{"formula": "tetragonal GeP", "sg": "I4mm", "xc": "HSE06", "average volume per atom [Å³/atom]": 18, "observed": "GeP (C2/m): volume = 20.75 Å³/atom (90 K, diffraction)"}
{"formula": "LiNi2P2", "sg": "I4/mmm", "case": "+1.5% biaxial strain in the (001) plane", "xc": "HSE06", "average volume per atom [Å³/atom]": 13, "observed": "unstrained LiNi2P2 (I4/mmm): volume = 13.04 Å³/atom (diffraction)"}
{"formula": "Mg3Pd6Ag2Au", "sg": "C2/m", "case": "-0.8% (001) biaxial strain", "xc": "r2SCAN", "average volume per atom [Å³/atom]": 16}
{"formula": "Cu2ZnI4", "sg": "P-42m", "xc": "PBEsol", "average volume per atom [Å³/atom]": 30}
{"formula": "SiGe", "sg": "Imm2", "case": "-1.6% biaxial strain in the (001) plane", "xc": "r2SCAN", "average volume per atom [Å³/atom]": 22}
{"formula": "Sr2CaAg", "sg": "P4mm", "xc": "MS-B86bl", "average volume per atom [Å³/atom]": 41}
{"formula": "PbSnSSe", "sg": "R3m", "case": "at 1.5 GPa", "xc": "PBEsol", "average volume per atom [Å³/atom]": 25}
{"formula": "K2Li2SrP2", "sg": "R-3m", "xc": "r2SCAN", "average volume per atom [Å³/atom]": 31}
{"formula": "zinc-blende CdSe", "sg": "F-43m", "case": "-2.4% uniaxial strain along [111]", "xc": "WC", "average volume per atom [Å³/atom]": 28, "observed": "unstrained CdSe (P63mc): volume = 28.05 Å³/atom (diffraction)"}
{"formula": "RbMg4P2As", "sg": "P4/mmm", "case": "+2.4% strain applied along the [100] axis", "xc": "PBEsol+D3(BJ)", "average volume per atom [Å³/atom]": 24}
{"formula": "Rb2NaInF6", "sg": "I4/m", "case": "+2.4% biaxial strain in the (110) plane", "xc": "BLYP+D3(BJ)", "average volume per atom [Å³/atom]": 17}
{"formula": "ZrTi2Pt3GeSi2", "sg": "Cm", "xc": "PET-OMat-S (machine-learned potential)", "average volume per atom [Å³/atom]": 18}
{"formula": "Cu4Hg2SiGeS8", "sg": "Pm", "case": "-1% strain applied along the [100] axis", "xc": "HSE06", "average volume per atom [Å³/atom]": 20}
{"formula": "KLaSn2O6", "sg": "C2/m", "xc": "TM", "average volume per atom [Å³/atom]": 19}
{"formula": "KLaS2", "sg": "P63/mmc", "xc": "BEEF-vdW", "average volume per atom [Å³/atom]": 30, "observed": "KLaS2 (R-3m): volume = 28.79 Å³/atom (300 K, diffraction)"}
{"formula": "BaNb2O6", "sg": "C2/m", "xc": "r2SCAN", "average volume per atom [Å³/atom]": 16, "observed": "BaNb2O6 (P21/c): volume = 13.86 Å³/atom (diffraction)"}
{"formula": "AuBr3", "sg": "P-1", "case": "at 3 GPa", "xc": "r²SCAN+D3(BJ)", "average volume per atom [Å³/atom]": 27, "observed": "AuBr3 (P21/c) at ambient pressure: volume = 30.66 Å³/atom (diffraction)"}
{"formula": "MgLaAg2", "sg": "R-3m", "xc": "SCAN+rVV10", "average volume per atom [Å³/atom]": 23}
{"formula": "PdIn2", "sg": "I4/mcm", "case": "-0.8% (100) biaxial strain", "xc": "HSE06", "average volume per atom [Å³/atom]": 21}
{"formula": "AgGaP2Se5S", "sg": "P1", "xc": "rVV10", "average volume per atom [Å³/atom]": 24}
{"formula": "Na2LaBiTeS3", "sg": "Pm", "xc": "LDA", "average volume per atom [Å³/atom]": 25}
{"formula": "ordered SrS0.5Se0.5", "sg": "R3m", "xc": "PET-OMat-S+D3(BJ) (machine-learned potential)", "average volume per atom [Å³/atom]": 29}
{"formula": "TiRu2RhAl2", "sg": "Cmmm", "xc": "r²SCAN+SOC", "average volume per atom [Å³/atom]": 14}
{"formula": "Nb6PdGa", "sg": "Pm-3", "xc": "HSE03", "average volume per atom [Å³/atom]": 17}
{"formula": "LaScCu2O2Te2", "sg": "P4mm", "xc": "HSE06", "average volume per atom [Å³/atom]": 19}
{"formula": "AuLiCuPSe4", "sg": "I-4", "case": "+1% strain applied along the [001] axis", "xc": "r2SCAN", "average volume per atom [Å³/atom]": 22}
{"formula": "ScAuCo4", "sg": "F-43m", "xc": "PBEsol", "average volume per atom [Å³/atom]": 13}
{"formula": "NiInBi", "sg": "P6_3mc", "xc": "PBEsol", "average volume per atom [Å³/atom]": 22}
{"formula": "B3P2Sb", "sg": "Imm2", "xc": "PBEsol", "average volume per atom [Å³/atom]": 13}
{"formula": "Y2HfIn3", "sg": "P4/mmm", "xc": "HSE06", "average volume per atom [Å³/atom]": 24}
{"formula": "Li2AgBiBr6", "sg": "R3", "xc": "PET-MAD-S 1.6+D3(BJ) (machine-learned potential)", "average volume per atom [Å³/atom]": 27}
{"formula": "SnTaF6", "sg": "Fm-3m", "xc": "PET-OMat-S (machine-learned potential)", "average volume per atom [Å³/atom]": 22}